Simulation summary

When Sc2TaVO8 (I-4, no. 82) (ε_biax = -3% in the (001) plane) is calculated with DFT (r2SCAN), the strain component in the direction normal to (001) is 2.528 %.
We ran DFT (PBEsol) on ordered Cd0.5Hg0.5S0.5Se0.5 (P3m1, no. 156) (uniaxially strained by -1.6% along [0001]) and found that its calculated E_g is 0.00 eV.
We ran DFT (PBE) on HfSi3O8 (C2/m, no. 12) and found that its volume is 9.1 Å³ per atom.
When Sr2BiTaO6 (P4/mmm, no. 123) is calculated with DFT (r2SCAN), the volumetric mass density is 7.183 g/cm³, the average nearest-neighbor distance is 2.231 Å, the a is 4.242 Å, the unit cell dimension c is 8.494 Å and the mean bond length between the Bi site and its 6 nearest neighbours is 2.190 Å.
We ran DFT-LDA on Ru2PS2Br (P21) and found that its frequency of the lowest Γ-point optical mode (negative values denote imaginary frequencies) is 148.9 cm^-1.
We ran PET-MAD-S 1.6 (machine-learned potential) on ZrNbP (Pnma, no. 62) (ε_biax = -1.2% in the (001) plane) and found that its volume is 16.9 Å³ per atom. Experimentally, unstrained ZrNbP (Pnma) has a volume of 17.08 Å³/atom (diffraction).
When Ga3AlN3P (P3m1, no. 156) is calculated with DFT (r2SCAN), the density of electronic states g(E) within roughly 0.2 eV on either side of the Fermi level is 0.042 states/eV per atom.
We ran GLLB-SC on CdF2 (P42/mnm) and found that its calculated E_g is 5.87 eV. Experiment gives CdF2 (Fm-3m) a band gap of 7.8 eV (an indirect gap, at an unstated temperature).